Computed values

| compound | symmetry | system | experimental value | method | result |
|---|---|---|---|---|---|
| Mg2Ge2N3Cl3 | R3 | on the lattice of Cd2Ge2N3Cl3 | - | r²SCAN | mean distance to the nearest neighbour 2.151 Å; mean distance from the Mg site to its first shell of neighbours 2.419 Å |
| Mg2PI | P3m1 | - | - | LDA | hole mass (harmonic mean over directions) 0.438 m_e; shear modulus (Hill average) 8.76 GPa; Young's modulus (Hill average) 23.91 GPa; elastic constant C11 65.23 GPa; elastic constant C12 36.62 GPa |
| Ni5V2Ge5 | Cmcm | - | - | PBE | lattice constant a 5.045 Å; lattice constant b 10.32 Å; lattice constant c 12.45 Å |
| Al2TaNbO8 | P2 | - | - | PET-OMAD-S (machine-learned potential) | volume 10.0 Å³/atom |
| LaSc2S4Cl | P4/mmm | - | - | PBEsol | elastic Debye temperature 259.6 K |
| zinc tin nitride (ZnSnN2) | Ima2 | - | - | PET-OMAD-S (machine-learned potential) | shear modulus (Hill average) 62.42 GPa; Young's modulus (Hill average) 162.9 GPa; highest zone-centre vibration of the computed cell 631.4 cm⁻¹; energy relative to the R3m order -46.23 meV/atom |
| c-boron arsenide | - | - | volume 13.63 Å³/atom (diffraction) | GFN1-xTB (tight binding) | volume 13.1 Å³/atom |
| SrCaZr2O6 | P4/mmm | - | - | PBEsol | formation energy -3.30 eV/atom |
| GeSiN2O | P21 | -2.4% biaxial strain in the (001) plane | - | LDA | mean electron effective mass 0.44 m_e |
| GeZrO4 | Cmmm | - | - | r²SCAN | formation energy -2.71 eV/atom |
| MgZnO2 | P3m1 | +0.8% biaxial strain in the (0001) plane | - | MACE-MPA-0 (machine-learned potential) | volume 12.4 Å³/atom |
| GeBi2Sb2Se7 | P3m1 | - | - | LDA | theoretical band gap 0.00 eV |
| ordered GaP0.25As0.75 | Amm2 | - | GaP0.25As0.75 (alloy, F-43m): electron mass 0.15 m_e (5.7e+18 carriers per cm³, 300 K, n-type, reflectivity and Faraday rotation) | PBE | mean electron effective mass 0.03 m_e |
| ZrGeSi4N8 | R3m | - | - | PET-OMAD-S (machine-learned potential) | shear modulus (Hill average) 177.2 GPa; Young's modulus (Hill average) 430.5 GPa; elastic constant C11 526.3 GPa; elastic constant C12 124.4 GPa; elastic constant C13 118.7 GPa; elastic constant C33 491.8 GPa |
| Pt3Co2Al5 | C2/m | - | - | PET-OMat-S (machine-learned potential) | formation energy -0.80 eV/atom |
| Bi3InS3Se3 | R3m | - | - | PBE+D3(BJ) | mean electron effective mass 0.18 m_e |
| ordered Sn0.75Ge0.25O2 | Cmmm | -2% uniaxial strain along [001] | - | PBE | volume 11.8 Å³/atom |
| Li5AgO2S | P4/mmm | - | - | PBEsol | lattice constant a 3.782 Å; lattice constant c 8.117 Å; density 2.955 g/cm³; mean distance to the nearest neighbour 2.014 Å; shortest distance from Li to its first shell of neighbours 1.920 Å; longest distance from Li to its first shell of neighbours 2.036 Å |
| Y2AlGaO6 | R3 | - | - | r²SCAN | density 5.259 g/cm³; mean distance to the nearest neighbour 2.006 Å; lattice constant a 5.379 Å; lattice constant c 14.01 Å; mean distance from the Al site to its 6 nearest neighbours 1.964 Å |
| ordered Ge0.75Sn0.25 | P3m1 | - | - | MACE-MPA-0 (machine-learned potential) | volume 26.2 Å³/atom |
| KBiTi2O6 | P4/mmm | - | - | PBE | formation energy -2.37 eV/atom |
| Hf3SnO8 | Amm2 | - | - | PET-OMat-S (machine-learned potential) | volume 11.5 Å³/atom |
| Cs2NaAuCl6 | I4/mmm | -1.2% biaxial strain in the (110) plane | - | MACE-MPA-0+D3(BJ) (machine-learned potential) | energy relative to the unstrained cell 1.189 meV/atom; mean in-plane stress, positive in tension -0.541 GPa |
| TiW2NbO8 | Pmmm | - | - | PBE | volume 11.4 Å³/atom |